First-principles data

According to PBEsol, a neutral Pd-on-Mg antisite in PdPt₆Mg [Fm3̄m] (32-atom cell, from the pure elements) (remark: doubtful) has a defect formation energy of 2.46 eV. According to rVV10, a La-on-Ti substitution in TiS₃ (titanium trisulfide) [P2₁/m] (1 in 8) has a total magnetic moment per cell of 0.900 μB and a largest single-site spin moment (m_max) of 0.075 μB. According to PBEsol, neutral interstitial H in Ru₆ScP₄ [P6̄m2] (33-atom cell) has an electronic density of states near the Fermi level (within about 0.4 eV) of 0.423 states/eV per atom. At the r²SCAN level, a Sn-on-Ti substitution in inverse perovskite InTi₃N (8.33% Sn) shows an average bond length at the dopant site (2 nearest neighbors) of 2.509 Å and a ΔV_atom/V_atom of 3.912 %. According to r²SCAN, Sc substituting for Ti in TiTaCo3Cu [R3m] (1 in 4) has a lattice parameter along the a axis of 4.778 Å, a unit-cell parameter c of 11.38 Å, an average bond length at the dopant site (16 nearest neighbors) of 2.843 Å and a ΔV_atom/V_atom of 1.177 %. At the MS1 level, a Bi-on-Ta substitution in C15 V₂Ta (12.5% Bi) shows an electronic density of states near the Fermi level (within about 0.4 eV) of 1.126 states/eV per atom. At the r²SCAN level, Cu₄NiCo [R3̄m] shows a net magnetization of 0.36 μB/atom. According to r²SCAN, Pd₄InSb₃(0 1 0) [Imm2] (16.8 Å film) has an electronic density of states near the Fermi level (within about 0.2 eV) of 0.534 states/eV per atom. According to PBEsol, Pd4Se5S3 [R3] has a volume per atom of 18.4 Å^3/atom. At the r2SCAN+D3(BJ) level, Ca₂Sr₂SiGe [Imma] (remark: doubtful: it includes the strain energy of another functional's geometry) shows an energy of mixing ΔE_mix (reference states: SrCaGe and SrCaSi, both in space group P4/nmm) of 0.050 meV/atom. According to HSE06, a neutral Au vacancy in SrAuZnGa2 [I-4m2] (25-atom cell) has an electronic density of states near the Fermi level (within about 0.4 eV) of 0.381 states/eV per atom. According to PBEsol, Ga₂Zn₄Sc [P2/m] has a volume per atom of 15.8 Å^3/atom. According to PBEsol, W₄Ta(1 0 0) [I4/m] (10.7 Å film) has a surface energy of 3.92 J m-2. According to SOGGA, a Hg-on-In substitution in rock-salt indium arsenide [Fm3̄m] (1 in 16) (remark: doubtful: it includes the strain energy of another functional's geometry) has a substitution energy E_sub of 0.56 eV. According to r2SCAN+SOC, ZrMgSb(0 0 1) [I4/mmm] (7.4 Å film) (remark: doubtful: it includes the strain energy of another functional's geometry) has a surface energy of 0.58 J m-2. According to BLYP, a neutral Au vacancy in Sc3Au2CuZn3 [P31m] (27-atom cell, from the pure elements) (remark: doubtful: it includes the strain energy of another functional's geometry) has a defect formation energy of 1.80 eV. According to r²SCAN, a neutral H vacancy in HCrO₂ [Cc] (32-atom cell, from the pure elements) has a defect formation energy of 1.64 eV. At the SevenNet-l3i5 (machine-learned potential) level, HoOF [R-3m] shows an E_f of -3.93 eV per atom. Measurements on it find a formation enthalpy of -1220 kJ/mol (powder, 298 K, oxide melt drop solution calorimetry). According to HISS, the (110) surface of Ba5Mg [P4/mmm] (12.3 Å film) has a calculated bandgap energy of 0.00 eV. According to HSE06, IrNaRb₂Br₆ [P3̄m1] has a volume per atom of 35.0 Å^3/atom. According to PBEsol, a neutral Cl vacancy (2-fold site) in KMnCl3 [I4/mcm] (30-atom cell) (remark: doubtful) has a total magnetic moment per cell of 0.000 μB and a largest single-site spin moment (m_max) of 4.230 μB. At the r²SCAN level, a neutral Os vacancy in OsSbTe [P21/c] (36-atom cell) shows an average outward displacement of the defect's nearest neighbors of 0.004 Å and a largest atomic shift in the host crystal of 0.157 Å. At the r2SCAN+rVV10 level, a Zn-on-Cu substitution (next to 8 Al and 2 Ru) in Al₈Cu₂IrRu [P422] (1 in 8) shows a substitution energy E_sub of 0.43 eV. At the PBEsol level, RuY₃Ba(0 0 1) [Pmma] (19.9 Å film) shows a WF of 2.79 eV. According to r²SCAN, a neutral Ba-on-Mg antisite in MgSrBa₂O [P4/mmm] (30-atom cell) has an electronic density of states near the Fermi level (within about 0.4 eV) of 0.761 states/eV per atom. According to rev-vdW-DF2, a (001)-cut slab of Ga₄Ir₂Sc₃ (about 14 Å thick (on the ordered crystal's own axes)) has a WF of 4.33 eV. At the AM05 level, Zr₃Ca₃Te₃S₂O₁₆ [P1] (middle pair) (remark: doubtful: it includes the strain energy of another functional's geometry) shows a defect pairing energy (negative when pairing is favourable) of -0.147 eV. At the vdW-DF level, Zn₃Hf₃N [Fd3̄m] (remark: doubtful: it includes the strain energy of another functional's geometry) shows an E_f of -0.76 eV per atom. According to r²SCAN, AgPd₆Mn₂(1 0 0) [C2/m] (8.2 Å film) (remark: not the ground state) has a WF of 4.35 eV. According to HISS, a Rh-on-W substitution in WP₂ (tungsten diphosphide) [C2/m] (1 in 12) has an electronic density of states near the Fermi level (within about 0.4 eV) of 0.156 states/eV per atom. According to PET-OMat-S+D3(BJ) (machine-learned potential), a sheet of Hf2S3Se [Pm] (3 layers) has an energy of cleavage of 0.43 J m-2. At the PET-MAD-S 1.6 (machine-learned potential) level, a Pb-on-Mo substitution in NiMo₃ [Pm3̄n] (1 in 24) shows a substitution energy E_sub of 1.73 eV.